Calculated properties

Formula  Symmetry  System  Theory  Remark  Computed lowest direct band-gap energy E_dir [eV]  experiment
K2Au2Zr2PN3  Fmm2  on the lattice of Rb2Au2Zr2PN3  PBEsol  -  0.517  -
Sr2SeSO2  Cc  -  PBE+D4  -  1.082  -
Hf₂SnCaO₆  P4/mmm, No. 123  in the unit cell of PbSnHf₂O₆  WC  -  2.782  -
MoO₃  -  nanosheet, strained +1% along both in-plane axes  HSE06@PBE  -  4.559  -
beta-SnS  Cmcm, No. 63  uniaxial strain ε = -1.2% along [001]  HSE06@PBE  -  0.990  unstrained SnS (alpha-SnS, orthorhombic Pnma): smallest direct gap = 1.3 eV (single crystal, 300 K, spectroscopic ellipsometry)
HfTiN2Cl2  Pmm2  -  PBE0  -  2.819  -
ScCuS2  P3m1  -  PBEsol0  -  3.337  smallest direct gap = 2.3 eV (optical absorption)
wurtzite CdO  P63mc  -  HSE06+D3(BJ)  -  1.119  CdO (Fm-3m): smallest direct gap = 2.35 eV (295 K)
Ba2MgCl4I2  I4/mmm  -  HSE06@PBE  -  4.658  -
Zn₅MgO₆  R3, No. 146  -  PBE  -  1.119  -
CdSnPSb  R3m  -  PBE+D3(BJ)  doubtful: the gap is so narrow that the bands may be crossed or inverted  0.025  -
GaAgSr₂O₄  P4/mmm, No. 123  shear strain of +1.5% between the [110] and [001] directions  PBE+D3(BJ)  -  1.639  -